Task: estimate the DFT-PBE result for Au1 Cd1 Sb1 (F-43m, #216).
Answer: cell length a 6.675 Å, density 9.630 g/cm³, average nearest-neighbor distance 2.890 Å and shortest interatomic distance 2.890 Å

Task: estimate the DFT-PBE result for a 2D form of ordered Hf0.5Ti0.5SSe (remark: doubtful).
Answer: electronic density of states near the Fermi level (within about 0.4 eV) 0.154 states/eV per atom

Task: estimate the DFT-PBEsol result for the (110) surface of SnSSe (Imma) (8.0 Å film).
Answer: EA 5.14 eV

Q: What does DFT-PBEsol give for a (0001)-oriented film of Bi (approximately 8 Å thick, with Sn on the outermost Bi sites)?
A: The average nearest-neighbor distance is 2.959 Å, the distance between the outermost atomic planes is 5.268 Å and the minimum distance d_min from a substitution site to any atom in the rest of the slab is 2.959 Å.

Task: estimate the HSE06@PBE result for S5 Se1 Sn3 (R3, #146).
Answer: calculated energy band gap 1.82 eV

Q: What does DFT (LDA) give for Ge2 Hf1 N8 Si3 (Cm, #8)?
A: The CBM effective mass is 0.39 m_0.

Q: What does SevenNet-0 (machine-learned potential) give for an As_i⁰ center in As2 Cd1 O6 (P-31m, #162) (27-atom supercell, referenced to the pure elements)?
A: The defect formation energy is 3.68 eV.

Task: estimate the DFT-PBEsol result for ferroelectric LiTaO3.
Answer: calculated energy band gap 3.80 eV
As measured, it has a band gap of 4.64 eV (optical absorption edge).

Task: estimate the PW91 result for the (11-20) facet of Co1 Cu1 (P-6m2, #187) (slab thickness = 7.4 Å) (remark: doubtful).
Answer: spin polarisation of the electronic states near the Fermi level -72.56 %

Task: estimate the DFT (LDA) result for a Se_S⁰ center in a sheet of S1 Se1 W1 (with -1% equibiaxial in-plane strain applied to a 36-atom cell) (remark: doubtful).
Answer: EA 3.61 eV

Task: estimate the HSE06@PBE result for the (010) surface of Ga3AlN4 (Cm) (4.7 Å film).
Answer: EA 3.72 eV

Q: What does DFT-PBE give for a neutral Ag vacancy in AlAg3 (Pm-3m) (32-atom cell)?
A: The electronic density of states near the Fermi level (within about 0.4 eV) is 0.333 states/eV per atom.

Q: What does PBE+D3(BJ) give for a 2D form of ordered GaTe0.5Se0.5 (P-3m1, #164) (1 ML)?
A: The energy of cleavage is 0.31 J m-2.

Task: estimate the RPBE result for the (100) surface of ZrTiO4 (Pmma) (7.8 Å film).
Answer: ionisation energy 6.51 eV

Task: estimate the r2SCAN+rVV10 result for GaAlNAs (R3m).
Answer: electronic density of states near the Fermi level (within about 0.2 eV) 0.129 states/eV per atom

Task: estimate the DFT-PBEsol result for the (001) facet of Zr (Fm-3m, #225) (slab thickness = 4.5 Å).
Answer: workfunction 4.08 eV
Experiment gives Zr (P63/mmc) a work function of 3.93 eV (photoelectric).

Q: What does TPSS give for a neutral Ta vacancy in HfTa2C3 (P-3m1) (24-atom cell)?
A: The electronic density of states near the Fermi level (within about 0.4 eV) is 0.243 states/eV per atom.

Task: estimate the DFT-PBEsol result for Si substituting for Sb in Ag3Sb (Pmmn) (under +2% of biaxial strain in the (010) plane, 12.5% Si).
Answer: cell length a 4.893 Å, unit cell dimension b 5.734 Å, c lattice constant 5.356 Å, average distance from the dopant site to its 12 nearest neighbors 2.904 Å and ΔV/V (per-atom volumes) -0.980 %

Task: estimate the DFT-PBE result for WMoGe2Si2 (Amm2).
Answer: cell length a 4.642 Å, unit cell dimension b 4.647 Å, c lattice constant 8.075 Å, density 9.177 g/cm³, average nearest-neighbor distance 2.648 Å and shortest interatomic distance 2.642 Å

Q: What does DFT-PBE give for Bi1 Nb1 O7 Y2 (Imma, #74)?
A: The density is 6.333 g/cm³, the average nearest-neighbor distance is 2.123 Å, the cell length a is 7.474 Å, the unit cell dimension b is 7.663 Å, the c lattice constant is 10.84 Å and the average distance from Nb to its 6 nearest neighbors is 1.983 Å.

Q: What does DFT (LDA) give for Ge1 Li1 Na1 S4 Sr1 (I-4, #82)?
A: The cell volume per atom is 20.9 Å³/atom.

Q: What does DFT-PBE give for Mo5 Nb1 (P2/m, #10)?
A: The lowest Γ-point phonon frequency excluding acoustic modes (imaginary reported as negative) is 136.7 cm-1.

Task: estimate the DFT-PBEsol result for CoNiSi2 (Pmn21).
Answer: cell length a 3.124 Å, unit cell dimension b 5.179 Å, c lattice constant 5.729 Å, density 6.226 g/cm³, average nearest-neighbor distance 2.256 Å and shortest interatomic distance 2.243 Å

Q: What does optB88-vdW give for a (001)-oriented film of Cu2 Ti1 (roughly 9 angstroms thick, using the ordered phase's crystallographic axes, outermost copper atoms replaced by ruthenium)?
A: The workfunction is 4.29 eV.

Task: estimate the MACE-MPA-0 (machine-learned potential) result for valentinite (Sb2O3).
Answer: formation energy per atom -1.50 eV per atom
Experiment gives it a formation enthalpy of -709 kJ/mol (α, orthorhombic).

Task: estimate the PET-OMat-S (machine-learned potential) result for ordered BeSi0.5Ge0.5As2 (I-4, #82).
Answer: bulk elastic modulus 72 GPa

Q: What does HSE06+D3(BJ) give for the (110) surface of Li2ClF (P4/mmm) (7.1 Å film)?
A: The EA is 1.02 eV.

Q: What does PET-OMat-S (machine-learned potential) give for TiMo2Si6 (C222)?
A: The cell volume per atom is 13.7 Å³/atom.

Task: estimate the revPBE result for a (100)-oriented film of O2 Si1 (around 10 Å in thickness).
Answer: EA 3.71 eV

Task: estimate the DFT (LDA) result for a Si_P center (next to 4 Al) in ordered Ga0.2Al0.8P (I-4, #82) (site fraction 1/15).
Answer: substitution energy E_sub 2.71 eV

Task: estimate the DFT-PBEsol result for the (100) facet of anatase HfO2 (slab thickness = 6.0 Å).
Answer: calculated energy band gap 3.87 eV
In the lab, HfO2 (phase not stated) shows a band gap of 5.6 eV (approximate, gate dielectric).

Task: estimate the DFT-PBE result for H substituting for O (site 6 of 6) in TaNbO5 (P2/m) (5% H) (remark: doubtful).
Answer: cell spin magnetic moment 0.112 μ_B and maximum spin magnetic moment on a single atom 0.020 μ_B